Calculated properties

beta-Si₃N₄, initial space group P63/m / PBE+D3(BJ) (remark: doubtful: it includes the strain energy of another functional's geometry) / formation energy from the elements: -1.21 eV atom⁻¹; vs measured: formation enthalpy = -828 kJ/mol (powder, 298.15 K, fluorine combustion calorimetry)
C3Si (P3m1) / PBEsol / formation energy from the elements: 0.44 eV atom⁻¹